Simulation summary

crystal  symmetry  system  functional  remark  result  measured
Rb2LiScCl6  Fm-3m, cubic  -  r²SCAN+rVV10  -  shear modulus G 17 GPa; modulus of elasticity 42 GPa  -
Fe8Co2Si  C2/m, monoclinic  (001) surface plane  DFT (r2SCAN)  -  work function 4.23 eV  -
SmGaTe2  P21/m, monoclinic  -  the study of doping limits (r²SCAN+rVV10, against HSE06's band edges)  -  n-type pinning energy below the CBM 0.47 eV; p-type pinning level E_pin − E_VBM -0.13 eV; lower of the n-type and p-type doping limits -0.13 eV  -
Zr4Co4Si7  I4/mmm, tetragonal  -  DFT (r2SCAN)  -  magnetic moment per atom 0.00 μB per atom  -
BaCoO2  P3121  (01-12) surface  r²SCAN+U  with the NH3 split  ΔE_ads(NH3) at a metal/metalloid cation site -1.11 eV  -
ordered MgSe0.2S0.8  I4/mmm, tetragonal  -  DFT (r2SCAN)  -  ΔH_f -1.62 eV/atom  -
Ca3Ni4V(SO4)8  C2/m, monoclinic  (42-3) surface plane  r²SCAN+U  -  IP 5.75 eV  -
VNi5Pt6  Cmmm  -  DFT (r2SCAN)  -  magnetic moment per atom 0.37 μB per atom  -
BaSr3Sn4O12  Pm  -  DFT (r2SCAN)  -  V/N 13.5 Å³/atom  -
L-SbOF  -  -  HSE06+D3  -  computed lowest direct bandgap 4.54 eV; computed SOC-corrected band gap 4.20 eV; density 5.41 g/cm³; energy relative to competing phases -9 meV atom⁻¹  -
ZrBi  Cmcm, orthorhombic  (021) surface plane  DFT (LDA)  -  work function 4.22 eV  -
Mg3AuGa3  C2/m, monoclinic  (11-1) surface plane  DFT (r2SCAN)  -  E_surf 0.79 J m⁻²  -
HfTaTc2  Fm-3m  -  DFT (r2SCAN)  -  computed electronic band gap 0.00 eV  -
Sc5Hf5Si6  Amm2, orthorhombic  -  DFT (r2SCAN)  -  ΔH_f -0.77 eV/atom  -
Ti3AlC2  P63/mmc, hexagonal  -  DFT (PBEsol)  -  computed electronic band gap 0.00 eV  band gap = 0 eV (MAX phase, a metal, no gap)
La3In5O12  Ia-3d, cubic  start: r²SCAN  GW (G0W0 from r²SCAN)  -  computed electronic band gap 4.11 eV  -
NaBiS2  R-3m, rhombohedral  -  hybrid DFT (HSE06)  -  computed lowest direct bandgap 2.25 eV; computed SOC-corrected band gap 1.49 eV  NaBiS2 (alloy, Fm-3m): band gap = 1.4 eV (nanostructure, optical absorption)
NiAg40Au15  P1, triclinic  -  DFT (r2SCAN)  -  bulk modulus B 116 GPa  -
Hf4CuGe4  Pnma, orthorhombic  -  DFT (r2SCAN)  -  magnetic moment per atom 0.00 μB per atom  -
CuIn3P2Te2  P-4m2, tetragonal  -  hybrid DFT (HSE06)  -  computed lowest direct bandgap 0.80 eV  -
B2 NiAl  -  -  DFT (PBEsol)  -  shear modulus G 80 GPa; modulus of elasticity 208 GPa  shear modulus = 71.5 GPa (polycrystal, 295 K), Young's modulus = 184 GPa (B2, 298 K)
Cd3Te2Se  I-4m2, tetragonal  -  r²SCAN+rVV10  -  magnetic moment per atom 0.00 μB per atom  -
SrMo6Te6  P-6, hexagonal  -  r²SCAN+rVV10  -  V/N 26.2 Å³/atom  -
K2HgGeS4  I-42m  -  r²SCAN+rVV10  -  density 4.12 g/cm³; energy relative to competing phases 4 meV atom⁻¹; cohesive energy 3.26 eV/atom  -